Simulation summary

PbBiO2F (P4/nmm) was studied in r2SCAN, where its magnetic moment per atom equals 0.00 μ_B/atom.
full-Heusler GaRu2Ta was studied in r2SCAN, where its density-of-states ratio g(EF)/⟨g(E)⟩ (average taken on the emptier side) equals 0.060 and its mean DOS on the emptier side of the Fermi level equals 0.24 per eV per atom.
AsCdHSr (#166) was studied in r2SCANh, where its E_f equals -0.73 eV/atom.
Within r2SCAN, Li3NbO4 (P63/mmc) is found to have a V/N of 10.4 Å³ per atom. In experiments on Li3NbO4 (C2/m), the volume is 9.39 Å³/atom (20 K, diffraction).
AgCrS2 (#166) was studied in HSE06, where its computed electronic band gap equals 1.80 eV.
Within r2SCAN+rVV10, NpSe3 (Pm-3n) is found to have a V/N of 20.7 Å³ per atom.
Within r2SCAN, BaLaMn2O6 (#225) is found to have a theoretical density of 6.75 g/cm3, an energy above the lowest-energy combination of other phases of 42 meV atom⁻¹, an atomisation energy per atom of 5.73 eV/atom and a total DOS at the Fermi energy of 0.10 per eV per atom.
Within r2SCAN+rVV10, OSeZr (#129) is found to have a theoretical density of 6.06 g/cm3 and an atomisation energy per atom of 6.52 eV/atom.
ILuO (#62) was studied in r2SCAN+rVV10, where its theoretical density equals 7.83 g/cm3, its energy above the lowest-energy combination of other phases equals 257 meV atom⁻¹ and its atomisation energy per atom equals 5.66 eV/atom.
BHO2 (#19) was studied in r2SCAN, where its E_f equals -1.98 eV/atom. Experimentally, BHO2 (phase not stated) has a formation enthalpy of -804.6 kJ/mol (298 K).
Within r2SCAN+rVV10, Au2HgSe2 (#92) is found to have an E_f of -0.09 eV/atom.
Within r2SCAN, Ba2O6PdTe (#87) is found to have a theoretical density of 6.90 g/cm3, an energy above the lowest-energy combination of other phases of 41 meV atom⁻¹ and an atomisation energy per atom of 4.66 eV/atom.
LaRh3Si2 (#74) was studied in r2SCAN, where its E_f equals -1.12 eV/atom.
Sr(ClO2)2 (Ccce) was studied in r2SCAN+rVV10, where its bulk modulus B equals 33 GPa.
Fe3Ni4V (#69) was studied in r2SCAN+rVV10, where its V/N equals 11.2 Å³ per atom.
Bi2InK2Na (#115) was studied in r2SCAN+rVV10, where its magnetic moment per atom equals 0.00 μ_B/atom.